Calculated properties

compound; space group; case; method; remark; result; measured
CuPt-ordered GaAlAs2; R3m; (11-20) surface, 16.0 Å film; BLYP; -; electron affinity χ 3.7 eV; -
2H-MoS2; P63/mmc; neutral Li interstitial, 24-atom cell, S-rich; LDA; doubtful: it includes the strain energy of another functional's geometry; formation enthalpy -0.8 eV; -
rutile RhO2; -; (100) facet, 6.7 Å thick layer; PBEsol; -; density of electronic states g(E) within roughly 0.2 eV on either side of the Fermi level 0.928 states/eV per atom; -
NbHfSe4; P2/m, No. 10; -; r2SCAN; -; density of electronic states g(E) within roughly 0.2 eV on either side of the Fermi level 0.390 states/eV per atom; -
ordered IrSi0.25Ge0.75; R3, No. 146; Sb atom occupying a Si lattice site (SbSi), 1 in every 4 substituted; vdW-DF-cx; doubtful: the average over energy may be far from the value at the Fermi level itself, and can even change the other way; density of electronic states g(E) within roughly 0.4 eV on either side of the Fermi level 0.252 states/eV per atom; -
ScTiN2; P4/mmm; Al substituting for Sc, 1 in 8; optB88-vdW; -; density of electronic states g(E) within roughly 0.4 eV on either side of the Fermi level 0.294 states/eV per atom; -
FeCo; Pm-3m, No. 221; (110) facet, 3.9 Å thick layer; PET-OMat-S (machine-learned potential); -; surface energy γ 2.3 J/m2; -
2H-TaS2; -; freestanding sheet, 2 ML; WC; -; density of electronic states g(E) within roughly 0.2 eV on either side of the Fermi level 0.726 states/eV per atom; -
TaYO4; P21, No. 4; -; r2SCAN+rVV10; -; atomic volume 12 Å³ per atom; TaYO4 (P2/c): volume 12.22 Å³/atom (diffraction)
Ta2ScYO8; P2, No. 3; -; HSEsol; -; theoretical energy gap 5.7 eV; -
Ga2PbGeTe2; C2/m, No. 12; -; r2SCAN+D3(BJ); -; formation energy per atom -0.2 eV/atom; -
AlB4N3P2; Cm; -; optB88-vdW; -; density of electronic states g(E) within roughly 0.4 eV on either side of the Fermi level 0.133 states/eV per atom; -